First-principles data

When GeBiSbTe4 in P21/m is calculated with rev-vdW-DF2, the length of lattice vector a is 7.496 Å, the b lattice parameter is 4.325 Å, the c is 13.99 Å, the theoretical density is 6.801 g/cm3, the average nearest-neighbor distance ⟨dNN⟩ is 2.995 Å and the β (conventional cell) is 100.2 °.
We ran GGA-PBEsol on a Pd-on-Pt substitution (Pd(Pt)) in PtAl2 in I4/mmm (under +1% of biaxial strain in the (001) plane, 1 in 8) and found that its near-Fermi-level density of states (DOS, window half-width ≈ 0.4 eV) is 0.402 states/eV per atom.
When ZrTi4N5 in Immm is calculated with GGA-PBEsol, the heat of formation is -1.91 eV atom⁻¹.
We ran GGA-PBEsol on WP(1 0 0) in I41md (8.0 Å film) and found that its vacuum work function is 4.93 eV.
When a nanosheet of InSb2S4Cl in C2/m (2 layers) is calculated with PBE+D3(BJ), the ionization energy is 5.87 eV.
When the (010) surface of Ta2AsP in Imm2 (10.2 Å film) is calculated with GGA-PBEsol, the near-Fermi-level density of states (DOS, window half-width ≈ 0.2 eV) is 0.521 states/eV per atom.
We ran r2SCAN+rVV10 on orthorhombic SrZrO3(0 0 1) in Pnma (11.5 Å film) (remark: doubtful: it includes the strain energy of another functional's geometry) and found that its γ_surf is 1.50 J m⁻².
When the neutral Ni vacancy (V(Ni)) (next to 3 Al, 1 Sb and 4 Ti) in Ti2Ni2AlSb in R3m (24-atom cell) is calculated with GGA-PBEsol, the average nearest-neighbor outward relaxation at the defect site is -0.043 Å and the maximum change in position of a host atom is 0.161 Å.
When ZrHfSiO6 in P2 is calculated with LDA, the calculated band gap Eg is 4.49 eV.
We ran MACE-MPA-0 (machine-learned potential) on Y3ScSi6N8O6 in Cm and found that its heat of formation is -2.15 eV atom⁻¹.
When Ge(0 0 1) in Cmcm (6.6 Å film, hydrogen-capped) is calculated with GGA-PBEsol (remark: doubtful: the k-points may have missed a band edge, or a crossing of bands), the electron affinity is 3.72 eV.
When SiGe2N4 in Imma is calculated with GGA-PBEsol, the ω_max(Γ) of the simulation cell is 873.0 cm^-1 and the energy of mixing ΔE_mix (reference states: Si3N4 and Ge3N4, both in space group Fd-3m) is -9.646 meV atom⁻¹.
Measurements on In0.75Al0.25P (alloy, P63mc) find a band gap of 2.05 eV (nanostructure, 300 K, cathodoluminescence). When ordered In0.75Al0.25P(11-20) in P3m1 (4.1 Å film) is calculated with HSE06@PBE, the calculated band gap Eg is 2.75 eV.
When KHgSb(11-20) in P63/mmc (4.8 Å film) is calculated with GGA-PBEsol, the γ_surf is 0.39 J m⁻².
We ran GGA-PBEsol on HfZrPbSiO8 in I-4m2 (remark: doubtful: the cell and its end members may not have kept one structure) and found that its energy of mixing ΔE_mix (reference states: Zr2PbSiO8 and Hf2PbSiO8, both in space group I-4m2) is -1.492 meV atom⁻¹.
We ran GGA-PBE on InGa2As3(1 0 0) in I-4m2 (10.4 Å film) and found that its ionization energy is 4.84 eV.
In experiments on CdO (Fm-3m), a = 4.69 Å and the density is 8.15 g/cm³ (293 K, crystalline). We ran GGA-PBE on monteponite (CdO) and found that its length of lattice vector a is 4.783 Å, its theoretical density is 7.796 g/cm3, its average nearest-neighbor distance ⟨dNN⟩ is 2.391 Å and its shortest interatomic distance is 2.391 Å.
We ran LDA on a nanosheet of Ge2Sb4Se3Te5 in Cm (1 layer) (remark: doubtful) and found that its electron affinity is 5.34 eV.
When CoNiAl2 in P21 is calculated with GGA-PBEsol, the cell volume per atom is 11.9 A^3/atom.
When a nanosheet of 3R-GaSe (1 layer) is calculated with r2SCAN+rVV10 (remark: doubtful: it includes the strain energy of another functional's geometry), the heat of formation is -0.62 eV atom⁻¹.
When TiSn2Se6 in R-3 is calculated with PBE+D3(BJ), the heat of formation is -0.54 eV atom⁻¹.
As measured, AgCd (Pm-3m) has a volume of 18.46 Å³/atom (diffraction). When AgCd in R-3m is calculated with GGA-PBEsol, the cell volume per atom is 18.2 A^3/atom.
When a Sb-on-Te substitution (Sb(Te)) in ZnTe (1 in 16) is calculated with GGA-PBEsol (remark: doubtful), the energy of substitution is 1.42 eV.
When a neutral S antisite on the W site (S(W)) in TaWSSe3 in P3m1 (24-atom cell) is calculated with PBE+D3(BJ), the average nearest-neighbor outward relaxation at the defect site is 0.095 Å and the maximum change in position of a host atom is 0.174 Å.
When Na3BiO4(1 0 0) in I-42m (13.1 Å film) is calculated with LDA, the electron affinity is 5.08 eV.
Measurements on La2O3 (P-3m1) find an electron affinity of 1.9 eV. When hexagonal La2O3(0001) in P-3m1 (6.0 Å film) is calculated with GGA-PBE, the electron affinity is 1.66 eV.
We ran GGA-PBEsol on ordered WGe0.5Si1.5(0 1 0) in Amm2 (6.9 Å film) (remark: doubtful) and found that its near-Fermi-level density of states (DOS, window half-width ≈ 0.2 eV) is 0.647 states/eV per atom.
We ran LDA on Fe2Ni3(0 0 1) in Immm (12.6 Å film) and found that its calculated band gap Eg is 0.00 eV.
We ran MACE-MPA-0 (machine-learned potential) on Mo3Mn3Pt2 in P-6m2 and found that its compression modulus is 169 GPa.
When ordered Cs0.25Rb0.75H in Pm-3m is calculated with GGA-PBEsol, the heat of formation is -0.19 eV atom⁻¹.
When HfNi2Si2(1 0 0) in I4/mmm (7.5 Å film) is calculated with GGA-PBEsol (remark: doubtful: it includes the strain energy of another functional's geometry), the γ_surf is 2.66 J m⁻².
When a Ge-on-Ga substitution (Ge(Ga)) in hexagonal GaTe (1 in 16) is calculated with PBE+D3(BJ), the near-Fermi-level density of states (DOS, window half-width ≈ 0.4 eV) is 0.096 states/eV per atom.